formula	symmetry	system	theory	remark	result	experiment
ScGaO3	R3c	Zn substituting for Sc, 1 in 8	PBEsol	-	net spin moment of the cell 1 μB; largest spin moment on one atom 0.109 μB	-
CdHgSeTe	R3m	(11-20) surface, 4.5 Å film	PBEsol	-	surface energy 0.20 J/m2	-
ordered Ga0.5Al0.5As	P3m1	Zn_Al center (site 3 of 3), 1 in 9	PBEsol	-	substitution energy 1.09 eV	-
aluminum indium gallium nitride (AlIn4Ga3N8)	P-4	-	PBE	-	density 6.154 g/cm³; mean distance to the nearest neighbour 2.013 Å; lattice constant a 4.781 Å; lattice constant c 9.530 Å; mean distance from In to its 4 nearest neighbours 2.168 Å; mean distance from Al to its 4 nearest neighbours 1.939 Å	-
ordered In0.5Al0.5Sb(11-20) surface	R3m	9.1 Å film	PET-MAD-S 1.6 (machine-learned potential)	-	surface energy 0.53 J/m2	-
calcium gallium antimonide (CaGa2Sb2)	R-3m	-	PBE	-	density of states within about 0.2 eV of the Fermi level 0.072 states/eV per atom	-
hafnium tin telluride (HfSnTe4)	P2/m	-	LDA	-	volume 30.0 Å³/atom	-
indium aluminum gallium arsenide (InAlGaAs3)	C222_1	(110) face, 16.5 Å film	PBE	doubtful: it includes the strain energy of another functional's geometry	surface energy 1.02 J/m2	-
Ti4InC2Sb	P-6m2	-	RPBE	-	density of states within about 0.4 eV of the Fermi level 0.517 states/eV per atom	-
Mg3SbAs	C2/m	-	PET-MAD-S 1.6 (machine-learned potential)	-	shear modulus (Hill average) 19.77 GPa; Young's modulus (Hill average) 52.20 GPa; highest zone-centre vibration of the computed cell 325.3 cm⁻¹; Poisson's ratio (Hill average) 0.321; longitudinal speed of sound in a polycrystal 4.450 km/s; transverse speed of sound in a polycrystal 2.287 km/s	-
ordered Ge0.5Si2.5N4	Pm	neutral Ge_Si center (site 2 of 5), 28-atom cell	PBE	-	mean outward shift of the defect site's first shell of neighbours 0.083 Å; largest shift of a host atom 0.095 Å	-
pseudobrookite-type Ti3O5(001) surface	-	4.9 Å film	r2SCAN	doubtful: it includes the strain energy of another functional's geometry	surface energy 0.97 J/m2	-
3R-WS2	R3m	sheet, 1 layer	PBE+D3(BJ)	-	ionization energy 5.65 eV	WS2 (R3m): ionisation energy 5.74 eV (film, 1 layer)
cesium osmium oxide (CsOs2O6)	I4_1/amd	neutral V_Cs center, 36-atom cell, from the pure elements	PW91	doubtful: it includes the strain energy of another functional's geometry	formation energy 3.42 eV	-
intermetallic Ti2ZnSn(110) surface	Pmmm	9.5 Å film	PBE	-	calculated band gap 0.00 eV	-
NiFe	R-3m	(11-20) surface, 3.7 Å film	PBE	doubtful: it includes the strain energy of another functional's geometry	surface energy 2.61 J/m2	-